Within DFT (LDA), ordered In0.5Al0.5N (P3m1) (remark: without LO-TO splitting) is found to have a highest zone-center phonon of 727 cm-1.

A 2D sheet of MoReS4 (molybdenum rhenium sulfide) (isotropic in-plane strain of -1.6%) was studied in PET-OMAD-S (machine-learned potential) (remark: without LO-TO splitting), where its highest zone-center phonon equals 405 cm-1.

Cd2SnGeO6 (R3) was studied in MACE-MPA-0 (machine-learned potential) (remark: without LO-TO splitting), where its highest zone-center phonon equals 675 cm-1.

Within SevenNet-l3i5 (machine-learned potential), WMnB8 (tungsten manganese boride) (P2/m) (remark: without LO-TO splitting) is found to have a highest zone-center phonon of 933 cm-1.

Within PET-OMAD-S (machine-learned potential), ordered Hg0.5Zn0.5O (R3m) (remark: without LO-TO splitting) is found to have a highest zone-center phonon of 544 cm-1.

Within DFT-PBEsol, cubic NbC (at 4.5 GPa) (remark: without LO-TO splitting) is found to have a highest zone-center phonon of 559 cm-1. In the lab, NbC (Fm-3m) at ambient pressure shows a zone-centre TO phonon of 17 THz (zone-centre optical mode, TO and LO not distinguished).

CdTl2GeTe4 (I-42m) (under uniaxial strain of +1% in the [001] direction) was studied in DFT-PBE (remark: without LO-TO splitting), where its highest zone-center phonon equals 205 cm-1.

ordered CsTa0.5Nb0.5O3 (P4/mmm) was studied in DFT-PBEsol (remark: without LO-TO splitting), where its highest zone-center phonon equals 667 cm-1.

CrGa4 intermetallic (Immm) was studied in PET-OMat-S (machine-learned potential) (remark: not the ground state; without LO-TO splitting), where its highest zone-center phonon equals 255 cm-1.

Within MACE-MPA-0 (machine-learned potential), Sr2NbTiO6 (P4/mmm) (remark: without LO-TO splitting) is found to have a highest zone-center phonon of 643 cm-1.

Within DFT-PBE, ordered W0.5Mo0.5O3 (P4mm) (at 3 GPa) (remark: without LO-TO splitting) is found to have a highest zone-center phonon of 1005 cm-1.

Within PET-OMat-S (machine-learned potential), Hf2NbNiSi4 (hafnium niobium nickel silicide) (Pm) (remark: without LO-TO splitting) is found to have a highest zone-center phonon of 449 cm-1.

Within DFT (r2SCAN), a 2D sheet of BN (isotropic in-plane strain of +3%) (remark: without LO-TO splitting) is found to have a highest zone-center phonon of 1202 cm-1.

VCo2Al intermetallic (Fm-3m) was studied in DFT (r2SCAN) (remark: without LO-TO splitting), where its highest zone-center phonon equals 364 cm-1.

Within DFT-PBEsol, cubic perovskite MgRbF3 (remark: without LO-TO splitting) is found to have a highest zone-center phonon of 402 cm-1.

zinc blende CuCl was studied in DFT-PBEsol (remark: without LO-TO splitting), where its highest zone-center phonon equals 186 cm-1. Experimentally, CuCl (F-43m) has a highest zone-centre phonon of 166 cm⁻¹ (4.2 K, inelastic neutron scattering).

Within DFT-PBEsol, cubic HfO2 (remark: without LO-TO splitting) is found to have a highest zone-center phonon of 587 cm-1. Experimentally, HfO2 (monoclinic, P21/c) has a highest zone-centre phonon of 774 cm⁻¹ (highest Raman-active mode, Raman spectroscopy).

Within DFT-PBEsol, rock salt SnSb (under uniaxial strain of +0.5% in the [001] direction) (remark: without LO-TO splitting) is found to have a highest zone-center phonon of 89 cm-1.

Pt2Si (I4/mmm) (+0.8% biaxial strain in the (110) plane) was studied in DFT-PBE (remark: without LO-TO splitting), where its highest zone-center phonon equals 310 cm-1.

Within DFT-PBEsol, alpha-GeTe (R3m) (under uniaxial strain of +0.5% in the [11-20] direction) (remark: without LO-TO splitting) is found to have a highest zone-center phonon of 118 cm-1. In the lab, unstrained GeTe (rhombohedral ferroelectric, R3m) shows a highest zone-centre phonon of 127 cm⁻¹ (Raman scattering).

Within SevenNet-l3i5 (machine-learned potential), ZrMoCo6 intermetallic (Pmm2) (remark: without LO-TO splitting) is found to have a highest zone-center phonon of 263 cm-1.

Within DFT-PBEsol, rock salt LiCl (Fm-3m) (-1% equibiaxial strain in (110)) (remark: without LO-TO splitting) is found to have a highest zone-center phonon of 231 cm-1. In the lab, LiCl (Fm-3m) shows a highest zone-centre phonon of 201 cm⁻¹ (film, far-infrared transmission).

Within DFT-PBE, a 2D sheet of AlGa5Se6 (aluminum gallium selenide) (isotropic in-plane strain of +0.75%) (remark: without LO-TO splitting) is found to have a highest zone-center phonon of 377 cm-1.

ordered Ba0.5Sr0.5O (P4/mmm) was studied in rigid-ion Morse (force field) (remark: without LO-TO splitting), where its highest zone-center phonon equals 423 cm-1.

Within DFT-PBEsol, ordered InP0.5Sb0.5 (P3m1) (remark: without LO-TO splitting) is found to have a highest zone-center phonon of 292 cm-1.

Within PBE+D3(BJ), HfSeTe (P2/m) (remark: without LO-TO splitting) is found to have a highest zone-center phonon of 204 cm-1.

MgNiCr4O8 (magnesium nickel chromium oxide) (F-43m) was studied in PET-OMat-S (machine-learned potential) (remark: without LO-TO splitting), where its highest zone-center phonon equals 649 cm-1.

SrSc2TiO6 (strontium scandium titanium oxide) (R32) was studied in MACE-MPA-0 (machine-learned potential) (remark: without LO-TO splitting), where its highest zone-center phonon equals 729 cm-1.

Ga2Sc2As3N (I4/mmm) was studied in DFT-PBEsol (remark: without LO-TO splitting), where its highest zone-center phonon equals 613 cm-1.

ordered GaSe0.75S0.25 (R3m) was studied in PET-OMat-S+D3(BJ) (machine-learned potential) (remark: without LO-TO splitting), where its highest zone-center phonon equals 320 cm-1. When GaSe0.75S0.25 (alloy, P-6m2) is measured, the highest zone-centre phonon is 324.9 cm⁻¹ (300 K, Raman scattering).

Within PET-MAD-S 1.6 (machine-learned potential), C3Si7 (R3m) (remark: without LO-TO splitting) is found to have a highest zone-center phonon of 826 cm-1.

TiAgAl2 intermetallic (P4/mmm) was studied in DFT-PBE (remark: without LO-TO splitting), where its highest zone-center phonon equals 322 cm-1.